First-principles data

Compound & Space group & System & Functional & Result & expt. \\
\hline
Pd3Se2 & R32 & - & DFT (r2SCAN) & spin polarisation of the current, negative for the minority spin 0.00 %; lowest plasma frequency of any direction 3.39 eV; highest plasma frequency of any direction 3.49 eV; resistivity times mean free path 21.4 10⁻¹⁶ Ω m²; resistivity times mean free path, along the best axis 21.2 10⁻¹⁶ Ω m²; resistivity times mean free path, along the worst axis 21.9 10⁻¹⁶ Ω m² & - \\
Al$_2$CaO$_4$ & P2$_1$/m & - & ensemble Monte Carlo (on r²SCAN's valleys corrected by HSE06) & electron mobility along the field by Monte Carlo 20 cm²/(V s); mean energy of electrons at 300 kV/cm 0.048 eV; mean velocity of electrons over their first 50 nm at 300 kV/cm 0.407 10⁷ cm/s; drift velocity of electrons at 300 kV/cm 0.41 10⁷ cm/s & - \\
fcc Zr & - & - & DFT (r2SCAN) & volume 23.3 Å³/atom & Zr (Im-3m): volume 23.72 Å³/atom (diffraction) \\
S$_3$Sc$_2$ & Fddd & - & r²SCAN+rVV10 & shear modulus 43 GPa; Young's modulus 106 GPa & - \\
Ga$_8$Se & I4/mmm & wavelength: 555, thickness: 200 & PBEsol, for the best-conducting or the mean polarisation & energy of the lowest plasmon for the best-conducting or the mean polarisation 13.56 eV & - \\
CuNdSn & P6$_3$mc & - & DFT (r2SCAN) & density 7.78 g/cm³; energy above competing phases -48 meV/atom; states at Fermi level 0.14 per eV per atom & - \\
CaFe2O4-type CaCo$_2$O$_4$ & - & (111) surface, spin polarisation off & DFT (r2SCAN) & surface energy 2.12 J/m2 & - \\
AgCu$_2$S$_4$Sb & I$\bar{4}$2m & (101) surface & r²SCAN+rVV10 & surface energy 0.51 J/m2 & - \\